Task: estimate the HSE result for lanthanum lutetium oxide [Pnma].
Answer: computed least direct gap 6.36 eV, computed band gap with spin-orbit coupling 6.33 eV and computed least direct gap with spin-orbit coupling 6.38 eV
When it is measured, the optical gap is 5.6 eV (perovskite) and the optical gap is 5.6 eV (at an unstated temperature, on a single crystal).

Q: What does r2SCAN+rVV10 give for CaIn2SnBi2 [Pmc21]?
A: The plasma frequency is 3.32 eV, the rms Fermi velocity is 5.60 ×10⁵ m/s, the resistivity times mean free path is 27.3 ×10⁻¹⁶ Ω m², the lowest plasma frequency is 2.50 eV, the highest plasma frequency is 4.20 eV and the resistivity times mean free path along best axis is 18.9 ×10⁻¹⁶ Ω m².